Calculated properties

The (100) surface of TbIr4B4 (P42/n) (ending in half a plane of Tb over Ir) was studied in r²SCAN, where its vacuum work function equals 3.75 eV.
Within r²SCAN, high-temperature Ru2Ge3 (001) (top layer a half layer of Ru, then 2 Ge) is found to have a vacuum work function of 4.38 eV.
B2 IrGa (111) (top layer a half layer of Ir, then Ga) was studied in r²SCAN, where its vacuum work function equals 4.96 eV.
L12 TiPt3 (100) (Pm-3m) (top layer 2 Pt, then TiPt) was studied in r²SCAN, where its vacuum work function equals 5.03 eV. In experiments on TiPt3 (Pm-3m), the work function is 5.02 eV (single crystal, (111) face, ultraviolet photoelectron spectroscopy).
Within r²SCAN, the (211) surface of UCo (I213) (ending in U (out of UCo) over Co) is found to have a vacuum work function of 3.29 eV.
LaCuGe2 (010) (Cmcm) (top layer Cu, then 2 Ge) was studied in r²SCAN, where its vacuum work function equals 4.54 eV.
SrHfSb2 (10-11) (R-3m) (top layer Sb, then Hf) was studied in r²SCAN+rVV10, where its vacuum work function equals 4.82 eV.
Within r²SCAN, Eu2Co12P7 (11-20) (P-6) (top layer CoP, then P) is found to have a vacuum work function of 4.59 eV.
The (001) surface of Sr2MgRhO6 (I4/m) (ending in MgRhO4 over Sr2O2) was studied in r²SCAN, where its vacuum work function equals 5.46 eV.
Within r²SCAN+rVV10, Ba19In9N9 (100) (C2/m) (top layer Ba, then In) is found to have a vacuum work function of 2.92 eV.
Ti2Ru3As2 (01-12) (R3m) (top layer As, then As and 2 Ru) was studied in r²SCAN, where its vacuum work function equals 5.10 eV.
EuAg5 (10-10) (P6/mmm) (top layer EuAg, then Ag) was studied in r²SCAN, where its vacuum work function equals 3.11 eV.
The (101) surface of DyZn12 (I4/mmm) (ending in half a plane of Zn over Zn and 4 Zn) was studied in r²SCAN, where its vacuum work function equals 4.36 eV.
C12H24MgO2 (111) (P-1) (top layer H (out of H6C3), then H, H2C (out of H8C5), H6C4 (out of H8C5), H, H5C3 (out of H6C3) and HO) was studied in r²SCAN+rVV10, where its vacuum work function equals 1.45 eV.
PdAl (111) (P2_13) (top layer a half layer of Al, then 3 Pd) was studied in r²SCAN, where its vacuum work function equals 4.64 eV.
Within r²SCAN, the (10-11) surface of SnNbS2 (P63/mmc) (ending in S over S and Nb) is found to have a vacuum work function of 4.65 eV.
Within r²SCAN, La5Sn3C (10-10) (P6_3/mcm) (top layer Sn, then La) is found to have a vacuum work function of 4.25 eV.
Within r²SCAN, the (103) surface of TbIr2Si2 (I4/mmm) (ending in Ir over Si) is found to have a vacuum work function of 4.32 eV.
Ti2Bi (103) (I4/mmm) (top layer a half layer of Ti, then Ti and Bi) was studied in r²SCAN, where its vacuum work function equals 3.47 eV.
Within r²SCAN, Pd8Al21 (110) (I4_1/a) (top layer Al, then Pd, Al, 2 Al (out of 3 Al) and Pd) is found to have a vacuum work function of 4.26 eV.
Within r²SCAN, Sc5Ir4Ag (001) (P4/mmm) (top layer Ag, then Sc) is found to have a vacuum work function of 3.89 eV.
The (100) surface of Ru3Si (P4/mmm) (ending in RuSi over 2 Ru) was studied in r²SCAN, where its vacuum work function equals 4.47 eV.
Within r²SCAN, TaW8Mo3 (20-1) (C2/m) (top layer Mo, then Ta) is found to have a vacuum work function of 3.94 eV.
Within r²SCAN, Sr3Zn3Al (010) (C2/m) (top layer Sr3Zn3Al, then Sr3Zn3Al) is found to have a vacuum work function of 2.96 eV.
Ca2CoRhSn4 (100) (Amm2) (top layer a half layer of Sn, then Sn and CaCo) was studied in r²SCAN, where its vacuum work function equals 4.43 eV.
K8Na3Tl13 (0001) (R-3m) (top layer 3 Na, then 3 Tl) was studied in r²SCAN, where its vacuum work function equals 2.32 eV.
Within r²SCAN, Ti4O (001) (Pmmm) (top layer a half layer of Ti2O, then 2 Ti) is found to have a vacuum work function of 3.82 eV.
The (001) surface of LaCo2As2 (I4/mmm) (ending in La over As) was studied in r²SCAN, where its vacuum work function equals 2.53 eV.
YPt2B (0001) (P6_222) (top layer YPt2, then B) was studied in r²SCAN, where its vacuum work function equals 3.88 eV.
Zr4N (001) (Cmce) (top layer Zr, then 2 Zr) was studied in r²SCAN, where its vacuum work function equals 4.29 eV.
Within r²SCAN+rVV10, the (001) surface of In2SbP (P-4m2) (ending in In over P) is found to have a vacuum work function of 3.74 eV.
Within r²SCAN, Zr4CuSi4 (010) (C2/m) (top layer Zr4CuSi4, then Zr4CuSi4) is found to have a vacuum work function of 3.95 eV.